Computed values

orthorhombic Ba2IrPtSn4 (space group Amm2, #38) / r²SCAN (remark: metallic, and in good metals electrons carry most of the heat) / bulk over shear modulus: 2.40 / longitudinal sound speed: 3.33 km/s / transverse sound speed: 1.72 km/s / mean sound speed: 1.93 km/s / Debye temperature: 191 K / minimum lattice thermal conductivity: 0.42 W/(m K)
orthorhombic Ba4Ga3Sn (space group Pmm2, #25) / r²SCAN / electrons per atom (filled shells, Ba 5p): 6.0 / band centre from the Fermi level (filled shells, Ba 5p): -14.12 eV / electrons per atom (filled shells, Ga 4s): 1.4 / band centre from the Fermi level (filled shells, Ga 4s): -5.71 eV / electrons per atom (filled shells, Ga 4p): 2.8 / band centre from the Fermi level (filled shells, Ga 4p): -1.49 eV
rhombohedral bismuth(III) telluride (space group R-3c, #167) / r²SCAN+rVV10 / bulk modulus: 42 GPa [lab value: Bi2Te3 (alpha, rhombohedral tetradymite, R-3m): bulk modulus 32.5 GPa]
cubic Cr4HfTi (space group F-43m, #216) / r²SCAN / states at the Fermi level per eV per atom of its element (Hf 5d): 0.27 / states at the Fermi level per eV per atom of its element (Ti 3d): 0.37 / states at the Fermi level per eV per atom of its element (Cr 3d): 0.49